First-principles data

Within DFT-r2SCAN, CsCr3OS3 in No. 65 is found to have a maximum local magnetic moment of 2.64 Bohr magnetons, a μ0M of 0.00 T, a magnitude of the spin polarization at the Fermi level of 0.0 % and an energy gain of the FM state over the most stable alternative spin configuration of -258 meV per magnetic atom.

Ba2Hg3O4I2 in No. 12 was studied in DFT (LDA), where its calculated bandgap equals 1.74 eV.

Ta2VO6 in P42/mnm was studied in r2SCAN+rVV10, where its mass per unit volume equals 8.21 g/cm^3.

Within r2SCAN+U, Tl2MnI6 in No. 128 is found to have an E_f of -0.53 eV atom⁻¹.

Within DFT-PBE, Li2MgGeS4 in Pmn21 is found to have a mass per unit volume of 2.34 g/cm^3, a formation energy ΔEcp relative to the most competing phases of -15 meV per atom and an atomization energy per atom of 3.64 eV atom⁻¹.

Within the learned potential PET-MAD, at its own relaxed structure and not DFT's, PbThTa2O8 in No. 8 is found to have a MLIP-relaxed volume of 13.71 A^3/atom, a MLIP formation energy (MLIP-relaxed structures) of -3.085 eV atom⁻¹ and a ML-potential decomposition energy (negative if stable, all structures relaxed with the same potential) of 35 meV per atom.

xenotime-type europium phosphate was studied in DFT-r2SCAN, where its mass per unit volume equals 5.40 g/cm^3, its formation energy ΔEcp relative to the most competing phases equals -116 meV per atom and its atomization energy per atom equals 5.79 eV atom⁻¹.

Ca2FeO4 in No. 64 was studied in DFT-r2SCAN, where its volume equals 11.8 A^3/atom.

Within DFT-PBE, CaMnAs2 in No. 11 is found to have a mass per unit volume of 4.89 g/cm^3, a formation energy ΔEcp relative to the most competing phases of -8 meV per atom, an atomization energy per atom of 3.62 eV atom⁻¹ and a Fermi-level density of states of 0.13 per eV per atom.

orthorhombic antimony trioxide in No. 56 was studied in DD-r2SCANH with spin-orbit coupling, where its calculated bandgap equals 3.89 eV. As measured, it has an optical gap of 3.3 eV (orthorhombic).

Within HSEsol, KAuTe2 in Pmmm is found to have a calculated bandgap of 0.00 eV.

Within r2SCANh, RbLiHfO3 in No. 63 is found to have a calculated direct gap Eg^dir of 5.96 eV, a mass per unit volume of 6.02 g/cm^3 and a formation energy ΔEcp relative to the most competing phases of 69 meV per atom.

Within DFT-HSE06, LiBO2 in Pna21 is found to have a calculated direct gap Eg^dir of 10.43 eV, a mass per unit volume of 2.89 g/cm^3 and a formation energy ΔEcp relative to the most competing phases of -21 meV per atom. Experimentally, LiBO2 (P21/c) has an optical gap of 7.56 eV (vacuum-UV transmission cutoff). Experimentally, LiBO2 (phase not stated) has a density of 2.18 g/cm³ (298 K, monoclinic).

TaOs2B in No. 63 was studied in DFT-PBE, where its magnetic moment per atom equals 0.00 Bohr magnetons per atom.

K4SrAs2 in R-3m was studied in r2SCAN+rVV10, where its magnetic moment per atom equals 0.00 Bohr magnetons per atom.

Within r2SCAN+rVV10, SrEu2HgSe4 in No. 65 is found to have an E_f of -1.75 eV atom⁻¹.

BaBeSi in No. 194 (compare: mixture) was studied in DFT-PBEsol, where its V0 (PBEsol) equals 23.31 A^3/atom and its energy of formation ΔEf (GGA-PBEsol) equals -0.190 eV atom⁻¹.

CsCoBr3 in No. 194 (bands: r2scan, kelvin: 600) was studied in r2SCAN+DMFT on the frontier bands at 600 K, where its instantaneous local magnetic moment along one axis from DMFT on the frontier bands equals 2.99 Bohr magnetons.

Within DFT-r2SCAN, Cs2HgTe in Fm-3m is found to have a magnetic moment per atom of 0.00 Bohr magnetons per atom.

Within DFT-r2SCAN, K4MgTe3O12 in No. 166 is found to have a volume of 14.4 A^3/atom.

Within DFT-PBE, InAs in P4/nmm is found to have a volume of 25.1 A^3/atom. Experiment gives InAs (F-43m) a volume of 27.79 Å³/atom (diffraction).

Within DFT-PBE, Cs2TiTe3 in C2/m is found to have an E_f of -0.96 eV atom⁻¹.

Within r2SCAN+rVV10, Au2InAlSe4 in No. 23 is found to have a magnetic moment per atom of 0.00 Bohr magnetons per atom.

Within DFT-HSE06, Pb2ZnWO6 in Fm-3m is found to have a calculated direct gap Eg^dir of 3.88 eV.